Within r2SCAN+rVV10, Li2Pb2Te3 in Pnma is found to have a formation energy from the elements of -0.7 eV atom⁻¹. TlAs in Cmcm was studied in DFT (r2SCAN), where its atomic volume equals 28 Å^3/atom. Within r2SCAN+rVV10, Cs3TaSe4 in Pnma is found to have a total magnetic moment per atom of 0.0 Bohr magnetons per atom. Within HSE06+D3, SbI3 (antimony triiodide) in R-3 is found to have a calculated minimum direct band gap of 2.57 eV and a crystallographic density D_x of 5.39 g/cm3. When it is measured, the band gap is 2.3 eV and the density is 4.92 g/cm³ (rhombohedral, 298 K). Within optB86b-vdW, RbNbOI4 in C2 is found to have a crystallographic density D_x of 4.97 g/cm3 and an E_compound − E_competing phases of 11 meV per atom. LiVO3 (lithium metavanadate) in R3c was studied in r2SCAN+rVV10 (remark: without LO-TO splitting), where its highest phonon wavenumber at q = 0 (without LO–TO splitting) equals 920 cm^-1. LiCeNi2P2 in P-3m1 was studied in DFT-PBEsol, where its ratio of the largest to the smallest principal resistivity equals 2.29, its lowest principal resistivity ρ_min at 300 K (phonon scattering only) equals 56.68 micro-ohm cm, its electrical resistivity of a square nanowire 8 nm wide at 300 K equals 75.2 micro-ohm cm, its electron momentum relaxation time at 300 K (Drude model) equals 14.1 fs, its unscreened plasma energy ħω_p calculated with the PBEsol functional equals 2.23 eV and its phonon contribution to the electrical resistivity at 77 K (Ziman formula) equals 11.13 micro-ohm cm. Within DFT (r2SCAN), Bi2WO6 in Fmm2 is found to have an electron effective mass m* of 1.50 m_e. KLu2Zn3Ge3 in P-6m2 was studied in DFT (r2SCAN), where its square root of the Fermi-surface average of v_F² equals 4.14 10⁵ m/s and its plasma frequency anisotropy ω_p,mid/ω_p,min equals 2.6. Within hybrid DFT (HSE06), AgSbTe2 (silver antimony telluride) in P3m1 is found to have an atomic volume of 32 Å^3/atom. In experiments on AgSbTe2 (P4/mmm), the volume is 27.91 Å³/atom (293 K, diffraction). Within DFT (r2SCAN), TlTaSe2 in P-6m2 is found to have a total magnetic moment per atom of 0.0 Bohr magnetons per atom. Na2Ge3O7 in Cmc21 was studied in hybrid DFT (HSE06), where its calculated band-gap energy equals 5.0 eV. KCuTe in P6_3/mmc was studied in DFT (r2SCAN), where its total magnetic moment per atom equals 0.0 Bohr magnetons per atom. Zn2Al in Cmmm was studied in PBEsol, quasi-harmonic to first order, where its average linear thermal expansion coefficient at 300 K (PBEsol) equals 24.0 ×10⁻⁶ K⁻¹ and its GGA-PBEsol mean Grüneisen coefficient at 300 K equals 2.27. YAuAl in Pnma was studied in r2SCAN, from the Fermi surface, where its ⟨ħω_p⟩ equals 3.58 eV. LiHg2Zn in Cmcm was studied in DFT (r2SCAN), where its atomic volume equals 18 Å^3/atom. Within DFT-PBEsol, AcPd3 in Pm-3m is found to have a lowest principal resistivity ρ_min at 300 K (phonon scattering only) of 6.60 micro-ohm cm, a ratio of the largest to the smallest principal resistivity of 1.00, a phonon contribution to the electrical resistivity at 77 K (Ziman formula) of 1.34 micro-ohm cm, a phonon-limited temperature coefficient of resistivity α (300 K) of 0.35 % per K, an electron momentum relaxation time at 300 K (Drude model) of 33.3 fs and an unscreened plasma energy ħω_p calculated with the PBEsol functional of 4.72 eV. Within DFT (r2SCAN), BaSrTh2O6 in Pmc2_1 is found to have a formation energy from the elements of -3.6 eV atom⁻¹. LiAg in I4_1/amd was studied in optB86b-vdW, where its calculated band-gap energy equals 0.0 eV. Within DFT (r2SCAN), Au3Cd in P63/mmc is found to have an atomic volume of 18 Å^3/atom. In experiments on Au3Cd (P4/mmm), the volume is 17.46 Å³/atom (diffraction). Cs4CaF6 in R-3m was studied in DFT (r2SCAN), where its total magnetic moment per atom equals 0.0 Bohr magnetons per atom. Within DFT (r2SCAN), SrMgPF in P4/nmm is found to have an atomic volume of 20 Å^3/atom. BaP8 in P-1 was studied in DFT (r2SCAN), where its formation energy from the elements equals -0.3 eV atom⁻¹. Within PBEsol, at 300 K with vibrations, AlB2-type magnesium diboride is found to have a vibrationally corrected PBEsol equilibrium volume at 300 K of 9.63 Å^3/atom. In experiments on it, the volume is 9.68 Å³/atom (diffraction). Within DFT (r2SCAN), Cs2MgSiO4 in I-4 is found to have a formation energy from the elements of -2.6 eV atom⁻¹. Within DFT (r2SCAN), omeiite (OsAs2) is found to have an atomic volume of 17 Å^3/atom. Measurements on it find a volume of 16.66 Å³/atom (298 K, diffraction). Within DFT (r2SCAN), tetragonal LaVO4 in I41/amd (temperature: 300) is found to have a lattice thermal conductivity κ_L in the c direction at 300 K from the phonon BTE with the r2SCAN functional of 10.05 W/m-K. Within DFT (r2SCAN), Nb4C3H in Pm-3m is found to have a formation energy from the elements of -0.5 eV atom⁻¹. Within r2SCAN, from the optical spectrum, Pb2NbMoS4 in P-6m2 is found to have an intraband plasma frequency of 4.76 eV. TeI4 in I4/mmm was studied in r2SCAN+rVV10, where its total magnetic moment per atom equals 0.0 Bohr magnetons per atom. Within hybrid DFT (HSE06), SbOI (antimonyl iodide) in Pnma is found to have a calculated band-gap energy of 1.9 eV. zircon thorium germanate was studied in DFT (r2SCAN), where its calculated E_P at the smallest direct gap equals 1.52 eV.